Measurements on FeTe2 (marcasite, Pnnm) at ambient pressure find a band gap of 0.92 eV (polycrystal, thermal gap, from data above 600 K).
Q: What does HSE06 give for marcasite FeTe2 (at p = 4.5 GPa)?
A: The theoretical band gap is 1.10 eV.

As measured, MgSe (F-43m) has a band gap of 4.05 eV (zinc blende, 300 K).
Task: estimate the HSE12 result for B3 MgSe.
Answer: theoretical band gap 3.95 eV

Q: What does r²SCAN give for orthorhombic Cl2CuNNa4 [No. 71]?
A: The theoretical band gap is 0.18 eV.

Q: What does r²SCAN give for monoclinic N4Sc2SnZn [No. 6]?
A: The theoretical band gap is 1.20 eV.

Q: What does HSE06 give for tetragonal CdIr5 [No. 123] (at the lattice parameters of Pt5Cd)?
A: The theoretical band gap is 0.00 eV.

Task: estimate the r²SCAN result for Ba8SbP3 [Amm2].
Answer: theoretical band gap 0.00 eV

Task: estimate the SOGGA result for trigonal S5TeTiV2 [No. 156].
Answer: theoretical band gap 0.00 eV

Q: What does optB88-vdW give for monoclinic AlBN2 [No. 8] (+1% biaxial (010) strain at constant perpendicular cell length)?
A: The theoretical band gap is 2.26 eV.

As measured, Cd0.5Zn0.5S0.5Se0.5 (wurtzite, P63mc) has a band gap of 2.45 eV (film, 300 K, optical transmission).
Task: estimate the HSE06 result for tetragonal ordered Cd0.5Zn0.5S0.5Se0.5 [No. 115].
Answer: theoretical band gap 2.07 eV

Q: What does HSE06 give for cubic CuNiTe [No. 216] (-3% biaxial (001) strain at constant perpendicular cell length)?
A: The theoretical band gap is 0.00 eV.

As measured, unstrained PdTe (P63/mmc) has a band gap of 0 eV (a metal, no gap).
Task: estimate the r²SCAN result for kotulskite (PdTe) [No. 194] (-2.25% strain along the [0001] axis, no transverse cell relaxation).
Answer: theoretical band gap 0.00 eV

Q: What does HSE06 give for ReSTe [F-43m]?
A: The theoretical band gap is 0.57 eV.

Task: estimate the PBEsol result for orthorhombic ordered Ta0.25Nb0.75Mo [No. 47] (+1.6% strain along the [010] axis, no transverse cell relaxation).
Answer: theoretical band gap 0.00 eV

Q: What does DD-RSH-CAM give for rhombohedral ordered ZnS0.5Se0.5 [No. 160] ((0001) biaxial strain, ε = +1%)?
A: The theoretical band gap is 3.05 eV.

Task: estimate the MS2 result for rhombohedral ordered Ga0.2In0.8As0.6P0.4 [No. 160] (at p = 2 GPa).
Answer: theoretical band gap 0.23 eV

Q: What does HISS give for trigonal Ga3Ge3S2Sb3Se [No. 157] (+2% [11-20] uniaxial strain)?
A: The theoretical band gap is 1.02 eV.

Q: What does HSE06 give for rhombohedral ordered Mg0.5Hg0.5S0.75Se0.25 [No. 160]?
A: The theoretical band gap is 1.13 eV.

Q: What does r²SCAN give for orthorhombic O4PbPt [No. 65]?
A: The theoretical band gap is 0.00 eV.

Q: What does evGW@r2SCAN give for tetragonal CdSnTe4Zn2 [No. 82] (+1.5% strain along the [001] axis, no transverse cell relaxation)?
A: The theoretical band gap is 1.21 eV.

Q: What does HISS give for tetragonal ordered CdS0.75Se0.25 [No. 139] (+2% [100] uniaxial strain)?
A: The theoretical band gap is 1.22 eV.

Q: What does HSE06+D3(BJ) give for Sb2S2Te [R3m]?
A: The theoretical band gap is 0.86 eV.

Task: estimate the r²SCAN result for monoclinic AsCaH [No. 11] (at the lattice parameters of SrAsH).
Answer: theoretical band gap 1.12 eV

Experimentally, MgTe (F-43m) has a band gap of 3.4 eV (zincblende, direct, low temperature).
Q: What does DD-RSH-CAM give for MgTe [F-43m]?
A: The theoretical band gap is 3.60 eV.

Task: estimate the PBEsol result for monoclinic Pb5Se6Sr [No. 12] (at p = 1.5 GPa).
Answer: theoretical band gap 0.71 eV